DFT results

monoclinic Au₂Ni₂In₂BiSb (Pm) | PET-OMat-S (machine-learned potential) | ΔE_f -0.12 eV atom⁻¹
21R-silicon carbide, [1-100], [0001] shear strain component = +4.5% | GFN1-xTB (tight binding) | calculated band-gap energy 2.09 eV [experiment: unstrained SiC (21R, R3m): band gap = 2.86 eV (4.2 K, indirect, exciton gap (exciton binding energy not added))]
tetragonal Cu₄IrNiAl₆ (P4mm) | HSE06 (remark: doubtful: it includes the strain energy of another functional's geometry) | ΔE_f -0.44 eV atom⁻¹
L10 PtFe (P4/mmm) | r²SCAN+rVV10 (remark: not the ground state) | D(E) averaged from about 0.4 eV below to about 0.4 eV above E_F 0.881 states/eV per atom | maximum spin magnetic moment on a single atom 3.322 μB [experiment: ordered moment = 2.8 μB (for Fe, by neutron diffraction, on a bulk sample)]
rhombohedral MgPbSSe (R3m), uniaxially strained by +2.4% along [0001] | PBEsol | average Poisson strain -0.762 %
rhombohedral Y₃Cd₂Al₇ (R-3m) | PBEsol | D(E) averaged from about 0.4 eV below to about 0.4 eV above E_F 0.362 states/eV per atom
cubic Ba₂FePbO₆ (Fm-3m) | PBEsol (remark: not the ground state) | ΔE_f -1.89 eV atom⁻¹
cubic CaMnF₆ (Fm-3m) | PBEsol+U | maximum spin magnetic moment on a single atom 2.569 μB
tetragonal SrMgCoGa₂ (P4/mmm), (001)-layered antiferromagnetic order | r²SCAN (remark: doubtful: it includes the strain energy of another functional's geometry) | energy relative to the ferromagnetically initialized state 86.98 meV per Co atom
tetragonal Mn₃Pt (P-4m2), uniaxially strained by -0.8% along [100] | PBEsol | D(E) averaged from about 0.4 eV below to about 0.4 eV above E_F 1.082 states/eV per atom | maximum spin magnetic moment on a single atom 2.582 μB | E_strained − E_unstrained 0.421 meV/atom | uniaxial tensile stress (negative in compression) -1.327 GPa [experiment: unstrained Mn3Pt (cubic, Pm-3m): ordered moment = 3 μB (for Mn, 77 K)]
rhombohedral Hf₂TaMn₃ (R-3m) | PBEsol+DMFT | calculated band-gap energy 0.00 eV
Mn3Co4Pt (P-4m2) | PBEsol (remark: doubtful) | ΔE_f -0.06 eV atom⁻¹
CaIrO3-type magnesium metagermanate, +1% equibiaxial strain in (100) | PBEsol | median optical excitation energy 9.989 eV | E_strained − E_unstrained 2.338 meV/atom | average of the two in-plane principal stresses (tension taken as positive) 4.319 GPa
Sc2PtCu2 (I4/mmm) | MACE-MPA-0 (machine-learned potential) | bulk modulus 113 GPa
trigonal Rb₂NaTa₃Se₉ (P-3m1) | TM (remark: doubtful: it includes the strain energy of another functional's geometry) | ΔE_f -0.74 eV atom⁻¹
LiCoO2 (P63/mmc) | AM05 | modulus of rigidity (Hill average) 42.94 GPa | Young's modulus (Voigt–Reuss–Hill average) 118.3 GPa | second-order elastic constant C11 346.2 GPa | second-order elastic constant C12 103.4 GPa | second-order elastic constant C13 73.55 GPa [experiment: LiCoO2 (R-3m): shear modulus = 80 GPa (pulse-echo ultrasound), Young's modulus = 191 GPa (nanoindentation)]